Computed values

compound	space group	system	theory	remark	result	experimental value
Pt3AuSi6	No. 166	-	MACE-MPA-0 (machine-learned potential)	-	E_f -0.4 eV/atom	-
TlCrIO6	No. 5	↑↑ spin arrangement	Hartree-Fock	-	maximum spin magnetic moment on a single atom 2.173 Bohr magnetons	-
K3AsP2	No. 15	uniaxial ε_[100] = +1.6%, ε_⊥ = 0	DFT (PBEsol)	-	mean nearest-neighbour (NN) spacing 2.741 angstrom; shortest K–neighbor distance in the first coordination shell 3.235 angstrom; longest K bond length in the first coordination shell 3.669 angstrom	-
Cs3Rb3Bi2	P3m1	-0.8% biaxial strain in the (0001) plane	HSE06 hybrid DFT	-	calculated band gap 0.3 eV	-
TiZnIn	P63/mmc	-	DFT-LDA	-	E_f -0.2 eV/atom	-
Sr2Mg2SiGa	No. 11	-	r2SCAN meta-GGA	-	crystal density 3.325 g/cm3; mean nearest-neighbour (NN) spacing 2.986 angstrom; a-axis length 8.995 angstrom; unit-cell parameter b 4.499 angstrom; unit-cell parameter c 9.052 angstrom; conventional unit-cell parameter β 118.7 °	-
HgO	No. 154	(10-10) in-plane biaxial strain of -1.5%	r²SCAN-L	doubtful	hole effective mass (harmonic mean over directions) 1.762 m₀	-
CdPb3SSe3	Amm2	Pm order	SevenNet-l3i5 (machine-learned potential)	-	average volume per atom 28 Å^3/atom	-
Ag3Cu2NiSb2	No. 160	-	DFT (PBEsol)	-	E_f 0.1 eV/atom	-
CeWO4	C2/c	-	HISS	-	maximum spin magnetic moment on a single atom 0.945 Bohr magnetons	-
Gd2C	No. 166	-1% axial strain in the [0001] direction	PBEsol+U	-	net magnetization 5.1 μ_B/atom	unstrained Gd2C (anti-CdCl2-type layered rhombohedral, R-3m): saturation moment per atom 5.2 μB (single crystal, 2 K, vibrating sample magnetometry)
Cs2HfI3Cl3	No. 42	-	SevenNet-l3i5+D3(BJ) (machine-learned potential)	-	average volume per atom 38 Å^3/atom	-
B2 MgLa	No. 221	-	DFT (PBEsol)	-	E_f -0.1 eV/atom	formation enthalpy -4.3 kcal/mol (298 K)
NiTa2Br12	No. 2	-	DFT (PBEsol)	-	net magnetization 0.1 μ_B/atom	-
PbZrPI	No. 160	-	DFT (PBEsol)	-	E_f -0.6 eV/atom	-
CaAu2Sn7	No. 139	+1.5% axial strain in the [001] direction	r2SCAN meta-GGA	doubtful	elastic strain energy 0.549 meV/atom	-
SrNi2SiGe	No. 107	-	HSE06 hybrid DFT	-	E_f -0.5 eV/atom	-
C5H6O2	No. 14	1.5 GPa	r²SCAN+D3(BJ)	-	a-axis length 8.591 angstrom; unit-cell parameter b 10.47 angstrom; unit-cell parameter c 10.91 angstrom; crystal density 1.611 g/cm3; mean nearest-neighbour (NN) spacing 1.115 angstrom; shortest C–neighbor distance in the first coordination shell 1.079 angstrom	C5H6O2 (P21/c): a = 9.1 Å (single crystal, 163 K, single-crystal X-ray diffraction, on the paper's own axes)
C7H7IO4	No. 2	-	rVV10	-	frequency of the lowest Γ-point optical mode (negative values denote imaginary frequencies) 29.96 cm-1	-
Y2Ir6B	No. 225	(001) in-plane biaxial strain of +2%	PET-MAD-S 1.6 (machine-learned potential)	-	average volume per atom 16 Å^3/atom	-
LiHfPd2	No. 225	-	DFT (PBEsol)	-	E_f -0.6 eV/atom	-
AuAg	No. 221	-	SCAN+rVV10	-	E_f 0.0 eV/atom	Ag0.5Au0.5 (alloy, Fm-3m): formation enthalpy -0.95 kcal/mol (solid solution)
ordered KAl0.5Ga0.5Se2	No. 5	ordered C2 structure with 33% unlike-atom pairs	PET-OMAD-S (machine-learned potential)	-	average volume per atom 29 Å^3/atom	-
Au3PS4	No. 215	-	PET-OMAD-S (machine-learned potential)	without LO-TO splitting	maximum zone-center phonon frequency (no LO-TO splitting) 425 cm-1	-
UFeSe3	No. 63	-	DFT (PBEsol)	doubtful	net magnetization 0.7 μ_B/atom	-
Sc4ZrFe5	P4/mmm	at 6 GPa	WC	-	DOS within ~0.2 eV of E_F 1.111 states/eV per atom; maximum spin magnetic moment on a single atom 1.605 Bohr magnetons	-
ordered Sn0.4Ge0.6Se0.4Te0.6	No. 44	-	DFT (PBEsol)	-	frequency of the lowest Γ-point optical mode (negative values denote imaginary frequencies) -88.99 cm-1	-
Ge4SeTe3	Pm	+1.6% uniaxial strain along [100]	GW (G₀W₀@HSE06)	-	calculated smallest valence-to-conduction band gap at the same k-point 0.479 eV	-
ordered In0.5Sc0.5N	No. 164	-	RPA@r²SCAN	-	E_f -0.9 eV/atom	-
RhSbS	No. 31	in the RhAsS lattice	PET-MAD-S 1.6 (machine-learned potential)	-	K_0 227 GPa	-
VSe	No. 63	+3% axial strain in the [010] direction	LDA+U	-	calculated band gap 1.7 eV	-
NbRh	No. 51	-	DFT (PBEsol)	-	average volume per atom 15 Å^3/atom	NbRh (P4/mmm): volume 15.38 Å³/atom (diffraction)